Calculated properties

formula	space group	case	functional	remark	result	lab value
tetragonal Zn₃PtLa₄	P4/mmm	La_Zn⁰ defect (14-fold site), cell size N_atoms = 32	SG4	-	D(E) averaged from about 0.4 eV below to about 0.4 eV above EF 0.927 states/eV per atom	-
trigonal NbTaC	P3m1	-	DFT (r2SCAN)	-	a-axis length 3.121 Å; unit-cell edge length c 24.82 Å	-
tetragonal TaHfN	P4/nmm	Zr_Ta defect, 1 in every 8 substituted	hybrid DFT (HSE06)	-	D(E) averaged from about 0.4 eV below to about 0.4 eV above EF 0.347 states/eV per atom	-
MgTiCuIn	-	(110) film, about 11 Å thick, with Al for the outermost In	DFT-PBEsol	-	D(E) averaged from about 0.2 eV below to about 0.2 eV above EF 0.800 states/eV per atom; spin polarization near the Fermi level 9.61 %; largest local magnetic moment (spin contribution) 0.513 Bohr magnetons	-
cubic AgLuCs₂Br₆	Fm-3m	V_Cs⁰ defect, 30-atom host supercell, chemical potentials taken from the elemental phases	DFT-PBEsol	-	E_form 4.64 eV	-
Ba2ZnWO6	Fm-3m	Mo substituting for W, 1 in 4	HSE06@PBE	-	computed maximum bandgap in the neighbourhood of the Fermi energy 4.455 eV; computed occupied-unoccupied gap 4.455 eV	-
monoclinic InSbSe	Pm	-	r2SCAN+D3(BJ)	-	mean atomic volume 33.5 Å³ per atom	-
trigonal Zn₂Cu₂Ca₃P₄	P-3m1	Si_P defect (3-fold site), 1 in every 12 substituted	DFT (r2SCAN)	doubtful	net spin magnetisation per cell 0.249 Bohr magnetons; largest local magnetic moment (spin contribution) 0.025 Bohr magnetons	-
Ge3Si2C	I-4m2	(100) surface, 7.4 Å film, hydrogen-capped	DFT (r2SCAN)	-	excess energy per unit surface area vs. the bulk and free H₂ molecules -0.237 J m-2	-
Cu2CdSiS4	Pmn21	-	hybrid DFT (HSE06)	-	computed maximum bandgap in the neighbourhood of the Fermi energy 2.366 eV; computed occupied-unoccupied gap 2.366 eV	band gap = 2.45 eV (orthorhombic)
monoclinic In₅N₂As₂Sb	Cm	(010) slab, film thickness 8.0 Å	hybrid DFT (HSE06)	-	CBM depth below vacuum 4.05 eV	-
triclinic Al₅GaN₃As₃	P1	V_Al⁰ defect (next to 5 As), cell size N_atoms = 24	r2SCAN+D3(BJ)	-	D(E) averaged from about 0.4 eV below to about 0.4 eV above EF 0.192 states/eV per atom	-
tetragonal AgAuScY	P4mm	(110) slab, film thickness 9.7 Å	TM	-	E_vac − EF 3.48 eV	-
trigonal Cu₂BaGeS₄	P3₁21	Hᵢ⁰ defect, cell size N_atoms = 24	hybrid DFT (HSE06)	-	computed maximum bandgap in the neighbourhood of the Fermi energy 1.786 eV; computed occupied-unoccupied gap 0.537 eV; net spin magnetisation per cell 1 Bohr magnetons; largest local magnetic moment (spin contribution) 0.226 Bohr magnetons	undoped Cu2BaGeS4 (P3121): band gap = 2.47 eV (powder)
trigonal gadolinium trihydride	P-3c1	V_H⁰ defect (5-fold site), cell size N_atoms = 24	HISS	doubtful	spin polarization near the Fermi level 76.59 %	-
rhombohedral HfSeH₂	R3m	V_H⁰ defect (site 1 of 2), cell size N_atoms = 32	N12	doubtful	net spin magnetisation per cell 0.144 Bohr magnetons; largest local magnetic moment (spin contribution) 0.017 Bohr magnetons	-